## Ta2GeSiAs2 (P-4m2)
DFT (r2SCAN) results
bulk modulus K: 164 GPa

## triclinic Na5AgP6O18 (P1, triclinic)
DD-r2SCANH with spin-orbit coupling results
calculated energy gap: 7.98 eV

## monoclinic TiNbO4 (P21, monoclinic)
r2SCAN+U results
magnetic moment: 0.17 μ_B/atom

## cubic Fe2NiSi (Fm-3m, cubic)
OFR2 results
magnetic moment: 0.81 μ_B/atom
lab value: Fe2NiSi (inverse Heusler, Hg2CuTi type, F-43m): saturation moment per atom 1.025 μB (SQUID magnetometry)